Simulation summary

crystal	space group	experiment	functional	atomic volume [Å3/atom]
NaH (sodium hydride)	No. 225	volume 14.53 Å³/atom (diffraction)	vdW-DF3-opt2	13.7
orthorhombic ZnSb	-	volume 24.41 Å³/atom (diffraction)	vdW-DF-cx	24.0
ZnTe (zinc telluride)	-	volume 28.22 Å³/atom (diffraction)	PBEsol, at 300 K with vibrations, on the crystal relaxed again in that	28.2
half-Heusler TiCoSn	-	volume 17.97 Å³/atom (diffraction)	DFT (LDA)	16.4